{"compound": "K2NiF6 (potassium hexafluoronickelate(IV))", "space_group": "#225", "method": "r²SCAN", "formation energy from the elements [eV/atom]": -2.5, "measured": "formation enthalpy = -1963 kJ/mol (at 298 K, by solution calorimetry)"}
{"compound": "PbTeO3", "space_group": "Cc", "method": "r²SCAN", "formation energy from the elements [eV/atom]": -1.2}
{"compound": "CsPa2S6", "space_group": "#71", "method": "r2SCAN+rVV10", "formation energy from the elements [eV/atom]": -1.6}
{"compound": "MgMnS4", "space_group": "P21/c", "method": "r²SCAN", "formation energy from the elements [eV/atom]": -0.9}